Computed values

Task: estimate the rev-vdW-DF2 result for the (11-20) rhombohedral CaHfNP surface (No. 160) (thickness t = 7.0 Å) (remark: doubtful: it includes the strain energy of another functional's geometry).
Answer: surface energy 1.23 J m⁻²

Q: What does LDA give for the (10-10) facet of nickeline (NiAs) (No. 194) (thickness t = 6.3 Å) (remark: doubtful: it includes the strain energy of another functional's geometry)?
A: The surface energy is 1.18 J m⁻².

Q: What does EAM (force field) give for the (11-20) rhombohedral Ag surface (No. 166) (thickness t = 4.3 Å)?
A: The surface energy is 1.10 J m⁻².
Experiment gives Ag (phase not stated) a mean surface energy of 1.12 J/m² (at melting point).

Q: What does PW91 give for the (110) body-centered cubic Mo surface (thickness t = 13.4 Å) (remark: doubtful: it includes the strain energy of another functional's geometry)?
A: The surface energy is 2.88 J m⁻².
In the lab, Mo (Im-3m) shows a mean surface energy of 3 J/m².

Task: estimate the rVV10 result for the (100) surface of Ga2AlSb3 (Imm2) (8.7 Å film) (remark: doubtful: it includes the strain energy of another functional's geometry).
Answer: surface energy 0.62 J m⁻²

Task: estimate the LDA result for the (10-10) trigonal TiCrSb2 surface (No. 164) (thickness t = 14.0 Å) (remark: doubtful: it includes the strain energy of another functional's geometry).
Answer: surface energy 1.40 J m⁻²

Q: What does PBEsol give for the (100) tetragonal KAgTe surface (No. 129) (thickness t = 11.8 Å)?
A: The surface energy is 0.30 J m⁻².

Task: estimate the PET-MAD-S 1.6 (machine-learned potential) result for the (001) surface of RhGe (Pnma) (9.7 Å film).
Answer: surface energy 1.60 J m⁻²